DFT-PBEsol run on SrGe4Se4S (#71) finished: enthalpy of formation = -0.57 eV atom⁻¹
DFT-r2SCAN run on V2U (#227), +1.5% [001] uniaxial strain finished: density of states N(E) averaged over approximately EF ± 0.2 eV = 1.828 states/eV per atom, strain energy = 1.844 meV per atom, uniaxial tensile stress (negative in compression) = 2.468 GPa
DFT (LDA) run on post-perovskite Mn2O3 (Cmcm) finished: computed VBM–CBM gap = 0.00 eV; vs lab value: Mn2O3 (ζ, perovskite, P-1): band gap = 0.45 eV (direct)
r2SCAN+D3(BJ) run on HfS2Br2 (#12) finished: hole effective mass (harmonic mean over directions) = 2.434 m_e
PET-OMat-S (machine-learned potential) run on NiCuO2 (#47), +0.5% [010] uniaxial strain finished: volume = 10.8 A^3/atom
DFT-PBEsol run on Be4RbAs3 (#123) finished: G_Hill = 33.64 GPa, modulus of elasticity (Hill average) = 81.97 GPa, elastic stiffness coefficient c11 = 137.5 GPa, elastic stiffness coefficient c12 = 6.26 GPa, elastic stiffness coefficient c13 = 21.96 GPa
DFT-PBEsol run on half-Heusler NiYSb, under biaxial strain of -1.6% in the (001) plane finished: volume = 20.0 A^3/atom; vs lab value: unstrained NiYSb (F-43m): volume = 20.96 Å³/atom (diffraction)
MACE-MPA-0 (machine-learned potential) run on Sc3Fe2Cu (P4/mmm) finished: bulk modulus B0 = 98 GPa
PBEsol+D3(BJ) run on Cu3SiTe4 (#121) finished: density of states N(E) averaged over approximately EF ± 0.2 eV = 0.456 states/eV per atom
HSE06+D3 run on trichloromethane (#173), 8 GPa finished: electron effective mass m* = 0.98 m_e
PBE+U run on Pb3Gd5C (#188) finished: magnetic moment per atom = 2.45 Bohr magnetons per atom
DFT-r2SCAN run on Ga2Au2HfMg2 (#166) finished: enthalpy of formation = -0.46 eV atom⁻¹